Computed values

With GGA-PBEsol, we obtain for HgZn₂Te₃ (space group Cc) an atomic volume of 30 A^3/atom.

With r2SCAN-L, we obtain for FeCo₂Al₄ (space group I4/mmm) an atomic volume of 13 A^3/atom.

Calculations on Ca₂ScCu₄Ge₃ (space group P4̄m2) with r²SCAN yield an atomic volume of 18 A^3/atom.

With rMS-RPBEl, we obtain for PbGe₂Se₂Te (space group P3m1) an atomic volume of 26 A^3/atom.

With SevenNet-0 (machine-learned potential), we obtain for ikunolite (Bi4S3) (space group R-3m) (remark: doubtful: it relaxed to a cell whose proportions differ from the given one's by over 8%) an atomic volume of 30 A^3/atom. When it is measured, the volume is 27.83 Å³/atom (diffraction).

With GGA-PBEsol, we obtain for Ru₂PdNiSiGe₃ (space group P1) (P1 order with 17% unlike pairs) an atomic volume of 14 A^3/atom.

With r²SCAN, we obtain for Cu₃Mg (space group Pm3̄m) an atomic volume of 13 A^3/atom.

With GGA-PBEsol, we obtain for beta-MnO₂ (space group P4₂/mnm) an atomic volume of 9 A^3/atom. In experiments on it, the volume is 9.25 Å³/atom (diffraction).

Calculations on LiC₂S₂ (space group C2/m) with LDA yield an atomic volume of 17 A^3/atom.

Calculations on GaSnBi (space group I4mm) with PET-OMAD-S (machine-learned potential) yield an atomic volume of 25 A^3/atom.

Calculations on Ti₄MoGeSi₂ (space group Cmmm) with GGA-PBEsol yield an atomic volume of 15 A^3/atom.

With PET-OMAD-S (machine-learned potential), we obtain for HfPd₄Sn₃ (space group R3̄m) an atomic volume of 18 A^3/atom.

Calculations on CoMn (space group P3m1) (-1.2% biaxial strain in the (10-10) plane) with GGA-PBEsol yield an atomic volume of 10 A^3/atom.

Calculations on coronene (C₂₄H₁₂) (at 4 GPa) with r2SCAN+rVV10 yield an atomic volume of 8 A^3/atom. When C24H12 (P21/c) at ambient pressure is measured, the volume is 9.92 Å³/atom (diffraction).

Calculations on Sc2PSb (space group P63/mmc) with PET-OMat-S (machine-learned potential) yield an atomic volume of 22 A^3/atom.

Calculations on AgMn₂GaTe₄ (space group I4̄2m) with MACE-MPA-0 (machine-learned potential) (remark: not the ground state) yield an atomic volume of 32 A^3/atom.